First-principles data

At the revPBE level, hexagonal close-packed Pt (remark: doubtful) shows a density of states within about 0.2 eV of the Fermi level of 1.984 states/eV per atom.
At the DFT-PBE level, PdPtGeSi (Pm) shows a volume of 16.0 Å³/atom.
At the DFT (r2SCAN) level, Ca2FeO2Cl2 (#139) shows a net moment of 0.52 μB/atom.
In experiments on SiS2 (bulk chain structure of edge-sharing tetrahedra, Ibam), the highest zone-centre phonon is 630 cm⁻¹ (Raman). According to revPBE+D3(BJ), SiS2 (P21/c) (remark: without LO-TO splitting) has a top optical phonon of 597 cm-1.
According to DFT-PBEsol, ordered PbTi0.5Zr0.5O3 (#124) has a density of 8.296 g/cm³, a mean distance to the nearest neighbour of 2.117 Å, a lattice constant a of 5.637 Å, a lattice constant c of 8.182 Å and a mean distance from the Pb site to its 12 nearest neighbours of 2.851 Å.
According to DFT-PBEsol, cubic double perovskite Ba2CaOsO6 (biaxially strained by +2.25% in the (111) plane, cell otherwise fixed) has a mean distance to the nearest neighbour of 2.176 Å.
Experiment gives SiO2 (alpha-quartz, P3121) at ambient pressure a = 4.913, c = 5.405 Å (powder XRD). Experiment gives SiO2 (quartz, P3121) at ambient pressure a density of 2.6 g/cm³ (citrine variety). At the DFT-PBEsol level, SiO2 (P3121) (at 9 GPa) shows a lattice constant a of 4.627 Å, a lattice constant c of 5.239 Å, a density of 3.081 g/cm³, a mean distance to the nearest neighbour of 1.612 Å and a shortest distance from Si to another atom of 1.612 Å.
At the revPBE+D3(BJ) level, SnSi3O8 (C2) (-2.4% biaxial strain in the (001) plane) shows a mean electron mass of 0.79 m_e.
According to DFT (LDA), La2Zn17 (R-3m) (+2.25% uniaxial strain along [1-100], other dimensions held) has a computed band gap of 0.00 eV.
According to DFT (r2SCAN), ordered Hf0.5Ti0.5C (#166) has a density of states within about 0.2 eV of the Fermi level of 0.127 states/eV per atom.
At the DFT (r2SCAN) level, cubic Laves phase SrPd2 (#227) (remark: without LO-TO splitting) shows a top optical phonon of 214 cm-1.
According to DFT-PBEsol, ordered Ta0.25Nb0.75As0.5P0.5 (#8) (biaxially strained by +2% in the (001) plane, cell otherwise fixed) (remark: doubtful) has a density of states within about 0.2 eV of the Fermi level of 0.173 states/eV per atom.
According to DFT-PBEsol, CaCoNiSb2 (I-4m2) has an energy of formation of -0.41 eV/atom.
At the DFT-PBE level, ordered ScIn0.5Ga0.5O3 (#1) (P1-ordered, unlike-pair fraction 50%) (remark: doubtful: the cells may differ in a second way, such as a distortion that only some of them made, so their differences needn't come from the stated change) shows an energy relative to the Cm order with 29% unlike pairs of -3.073 meV/atom.
According to DFT-PBEsol, ordered In0.5Al0.5N (#187) has a lattice constant a of 3.555 Å, a lattice constant c of 4.600 Å, a density of 5.601 g/cm³ and a mean distance to the nearest neighbour of 2.053 Å.
According to DFT-PBEsol, ordered CsGeBr1.5I1.5 (#8) (biaxially strained by -1.2% in the (001) plane) has a mean electron mass of 0.15 m_e.
At the DFT-PBE level, ZrGe2SiO8 (#47) shows a bulk modulus of 204 GPa.
According to DFT (r2SCAN), EuCu (#221) has a mean Fermi velocity of 3.443 10⁵ m/s and a largest spin moment on one atom of 6.562 μB.
According to RPBE, Ta3CN2 (#38) has a computed band gap of 0.00 eV.
According to PET-MAD-S 1.6+D3(BJ) (machine-learned potential), SbAsF6 (#6) ([100], [010] shear strain component = +5.4%) (remark: doubtful: it relaxed to a cell whose proportions differ from the given one's by over 8%) has an energy relative to the unstrained cell of 1.082 meV/atom and a shear stress of 0.387 GPa.
At the PET-MAD-S 1.6 (machine-learned potential) level, HfTi5C3N3 (Cm) (+3.6% biaxial strain in the (100) plane) shows a volume of 10.8 Å³/atom.
According to DFT (LDA), Co3Cu (#187) has a density of states within about 0.2 eV of the Fermi level of 1.009 states/eV per atom, a mean Fermi velocity of 2.720 10⁵ m/s, a spin polarisation near the Fermi level of -58.85 % and a largest spin moment on one atom of 1.503 μB.
According to DFT (r2SCAN), MgZnCu (#74) (uniaxially strained by +3.6% along [100], zero transverse strain) has a computed band gap of 0.00 eV.
At the MACE-MPA-0 (machine-learned potential) level, Hf2TiCrN4 (#10) shows a volume of 10.4 Å³/atom.
According to DFT-PBE, PdNi5 (#155) (spins antiparallel between neighbouring (10-10) planes) (remark: doubtful: the average over energy may be far from the value at the Fermi level itself, and can even change the other way) has a density of states within about 0.4 eV of the Fermi level of 2.147 states/eV per atom.
According to AM05, ZrCuSi2 (#129) (biaxially strained by -3% in the (001) plane) has a density of states within about 0.2 eV of the Fermi level of 0.369 states/eV per atom, an energy relative to the unstrained cell of 22.89 meV/atom and a mean in-plane stress, positive in tension of -8.440 GPa.
At the DFT-PBE level, CrGa4 (#71) (remark: not the ground state; doubtful: it includes the strain energy of another functional's geometry) shows an energy of formation of 0.16 eV/atom.
Experiment gives ZrSiO4 (I41/amd) a formation enthalpy of -2024 kJ/mol (298 K, NIST-JANAF thermochemical tables). At the MACE-MPA-0 (machine-learned potential) level, ZrSiO4 (#5) shows an energy of formation of -3.06 eV/atom.
At the DFT-PBEsol level, La2RuAlO6 (I4/m) (+1.5% biaxial strain in the (001) plane) shows a computed band gap of 0.00 eV.
According to DFT-PBEsol, MgBeO2 (P3m1) (+1% uniaxial strain along [1-100]) has a mean transverse strain of -0.322 %.
At the DFT-PBEsol level, ordered Ga0.75Al0.25P0.25As0.75 (#6) shows a density of 4.626 g/cm³, a mean distance to the nearest neighbour of 2.408 Å, a lattice constant a of 5.607 Å, a lattice constant b of 3.967 Å, a lattice constant c of 7.938 Å and a β of the conventional cell of 90.03 °.
According to DFT-PBE, ScFe2Al10 (#63) has a lattice constant a of 8.889 Å, a lattice constant b of 10.05 Å and a lattice constant c of 8.884 Å.